With r2SCAN+rVV10, we obtain for GaSCl in P3m1 a formation energy of -1.09 eV atom⁻¹.
Calculations on Cu2BeSiSe2S2 in C2 with HSE yield a formation energy of -0.62 eV atom⁻¹.
With OFR2, we obtain for Ni3ZnGa3Ge in R-3m a formation energy of -0.32 eV atom⁻¹.
With rev-vdW-DF2, we obtain for BiSe2 (bismuth diselenide) in C2/m (no spin) a formation energy of -0.20 eV atom⁻¹.
Calculations on Ba3ZnO4 in P4/mmm with r²SCAN yield a formation energy of -2.47 eV atom⁻¹.
Calculations on MgPtO2(OH)2 in C2/m with r²SCAN yield a formation energy of -1.45 eV atom⁻¹.
With r2SCAN+rVV10, we obtain for BaLaPdPt in Pmmn a formation energy of -0.89 eV atom⁻¹.
With r2SCAN+rVV10, we obtain for ZrSiSe (zirconium silicon selenide) in I4/mmm a formation energy of -1.20 eV atom⁻¹.
With r²SCAN, we obtain for Ta2InC in P6_3/mmc a formation energy of -0.46 eV atom⁻¹.
With r²SCAN, we obtain for Li2CaTiO4 in Pmn21 a formation energy of -2.93 eV atom⁻¹.
With r2SCAN+rVV10, we obtain for Mg2ZnO3 in Immm a formation energy of -2.57 eV atom⁻¹.
Calculations on InRhO3 in Pnma with r²SCAN yield a formation energy of -1.33 eV atom⁻¹.
Calculations on Sn2Ta2O7 in Fd-3m with r²SCAN yield a formation energy of -2.36 eV atom⁻¹.
Calculations on ordered HgSn0.5Si0.5As2 in I-4 with r2SCAN+rVV10 yield a formation energy of -0.04 eV atom⁻¹.
With r²SCAN, we obtain for Sc2HfGeSe6 in R-3 a formation energy of -1.44 eV atom⁻¹.
With r2SCAN+rVV10, we obtain for NbSiSe3 in R-3 a formation energy of -0.65 eV atom⁻¹.
Experimentally, PtGe (Pnma) has a formation enthalpy of -91 kJ/mol, or -0.47 eV per atom (by direct synthesis calorimetry). Calculations on MnP-type platinum monogermanide in Pnma with r²SCAN yield a formation energy of -0.48 eV atom⁻¹.
Calculations on W3Mo3Ge2Si10 in P4mm with r²SCAN yield a formation energy of -0.32 eV atom⁻¹.
Calculations on Sr7Ta2O12 in R32 with r²SCAN yield a formation energy of -3.19 eV atom⁻¹.
With HSE, we obtain for BaHgO2 in R-3m a formation energy of -1.66 eV atom⁻¹.
Calculations on TmIrGa in Pnma with r²SCAN yield a formation energy of -1.00 eV atom⁻¹.
Calculations on YWO4 in P-1 with r²SCAN yield a formation energy of -2.92 eV atom⁻¹.
In experiments on BaB6 (Pm-3m), the formation enthalpy is -79.6 kcal/mol (298 K). With r2SCAN+rVV10, we obtain for BaB6 (barium hexaboride) in Pm-3m a formation energy of -0.52 eV atom⁻¹.
Calculations on HfTa3C3Bi2 in P3m1 with r2SCAN+rVV10 yield a formation energy of -0.55 eV atom⁻¹.